According to PBEsol, Ta3Mn2 in R-3m has a theoretical band gap of 0.00 eV.

At the MS-PBEl level, BaAgI5Br in P1 (remark: doubtful: it includes the strain energy of another functional's geometry) shows a formation energy per atom of -0.76 eV/atom.

According to r2SCAN, Lu2Y2GaN5 in R-3m has a theoretical smallest valence-to-conduction band gap at the same k-point of 1.479 eV.

According to PBEsol, MoCo2 in Immm (+2% biaxial strain in the (001) plane) has a volume per atom of 12.0 Å³/atom.

At the PBEsol level, In2AlNSb2 in P3m1 shows a lowest optical-branch frequency at the BZ center (negative for an imaginary mode) of 27.54 cm^-1, a phonon-limited basal-plane resistivity at 300 K of 90.08 μΩ-cm, a c-axis electron-phonon resistivity at 300 K of 180.8 μΩ-cm, a λ of 0.465 and a conduction-electron mean free path at 300 K of 5.077 nm.

According to MS-PBEl, TiSiC2 in P63mc has a formation energy per atom of -0.12 eV/atom.

At the PET-MAD-S 1.6+D3(BJ) (machine-learned potential) level, I4Br3F in Imm2 shows an arithmetic mean of the Voigt and Reuss shear moduli of 4.87 GPa, an aggregate Young's modulus Y (VRH) of 12.30 GPa, an ω_max(Γ) of the simulation cell of 294.5 cm^-1, an alloy formation enthalpy from the Cmcm parent compounds IBr and IF of 4.582 meV/atom and a Voigt-Reuss-Hill Poisson ratio ν_VRH of 0.264.

At the PBEsol on HSE06 bands + spin-orbit coupling level, GaAlN2 in P4/mmm (at 6 GPa) shows an isotropic average of the electron mobility at T = 300 K of 1083 cm2/V·s, an ab-plane electron mobility μe at T = 300 K of 993.3 cm2/V·s and a c-axis electron mobility at 300 K of 1264 cm2/V·s. Experimentally, Al0.5Ga0.5N (alloy, P63mc) has an electron mobility of 74 cm²/(V s) (film, 4.4e+18 carriers per cm³, n-type, Si-In co-doped) and an electron mobility of 33.6 cm²/(V s) (film, doped, 1.4e+18 carriers per cm³, 295 K, Hall mobility, van der Pauw Hall effect).

According to r2SCAN, SrC2 in C2/m has a crystal density of 3.194 g/cm³, an average distance from each atom to its closest neighbor of 1.754 Å, a cell parameter a of 7.617 Å, a lattice constant b of 4.093 Å, a lattice parameter c of 7.815 Å and a cell angle beta (conventional cell) of 107.7 deg. As measured, SrC2 (I4/mmm) has a density of 3.19 g/cm³ (pycnometry).

At the r2SCAN+D3(BJ) level, CsRbLa2O4 in P-6m2 shows a lowest optical-branch frequency at the BZ center (negative for an imaginary mode) of 36.74 cm^-1, an orientationally averaged electronic relative permittivity εr,∞ of 3.714, a long-wavelength index of refraction (isotropic average) of 1.927 and a birefringence (ne − no) of -0.115.

At the HSE06 level, TiSi4C5 in P3m1 shows a theoretical smallest valence-to-conduction band gap at the same k-point of 2.332 eV and a hole conductivity effective mass (directional harmonic mean) of 0.681 m₀.

At the PBEsol level, Ag2AuCoO4 in Pm shows a volume per atom of 14.2 Å³/atom.